Computed values

tetragonal SrCaMoWO8 (I-4), +2% equibiaxial strain in (001)
functional: PBE
E_strained − E_unstrained: 3.970 meV per atom
direction-averaged in-plane stress σip (positive for tension): 2.284 GPa

tetragonal ZrWN2 (P4/mmm), under 3 GPa pressure
functional: PBEsol
lattice parameter along the a axis: 3.113 Å
lattice parameter c: 4.400 Å
mass density: 11.80 g/cm3
average nearest-neighbour interatomic distance: 2.200 Å
minimum distance from W to its nearest neighbors: 2.200 Å
maximum first-shell W–neighbour separation r_max: 2.201 Å

hexagonal gallium(III) nitride (P63/mmc)
functional: RPBE
remark: doubtful: it includes the strain energy of another functional's geometry
total energy per atom referenced to the wurtzite (B4) structure: 618.8 meV per atom

indium(II) selenide, freestanding sheet
functional: LDA (VWN)
theoretical lowest direct band-gap energy E_dir: 1.944 eV

cubic perovskite lithium metatantalate
functional: PBE
mass density: 6.346 g/cm3
average nearest-neighbour interatomic distance: 2.140 Å
lattice parameter along the a axis: 3.952 Å
average Li-site bond length (12 nearest neighbors): 2.794 Å
experiment: LiTaO3 (trigonal, R3c): density = 7.45 g/cm³ (single crystal, 298 K)

monoclinic Pd2Au3Cu2Si3 (P2/m)
functional: PBE
remark: doubtful
density of states within about 0.2 eV of the Fermi energy: 0.306 states/eV per atom

ScGa3N4 (Pm-3m), +1% biaxial strain in the (110) plane
functional: SevenNet-l3i5 (machine-learned potential)
remark: without LO-TO splitting
highest optical phonon frequency at Γ: 541 cm-1

cubic nickel disilicide (Fm-3m)
functional: PET-OMat-S (machine-learned potential)
volume: 13.3 A^3/atom
experiment: volume = 13.17 Å³/atom (diffraction)

trigonal ordered CdS0.5Se0.5 (P3m1), biaxially strained by +2.25% in the (0001) plane, cell otherwise fixed
functional: Stillinger-Weber (force field)
softest optical mode frequency at q = 0 (negative if unstable): 83.19 cm-1

rhombohedral InGaO3 (R3c)
functional: HSE06
theoretical lowest direct band-gap energy E_dir: 3.461 eV
experiment: InGaO3 (β-Ga2O3 type, C2/m): band gap = 3.3 eV (approximate)

orthorhombic Ge2SiC (Pmm2)
functional: PBEsol
volume: 16.6 A^3/atom

3C-carborundum (F-43m), +2.4% axial strain in the [001] direction
functional: PBEsol
static k value: 10.5
experiment: unstrained SiC (3C, F-43m): static permittivity = 9.7 (300 K)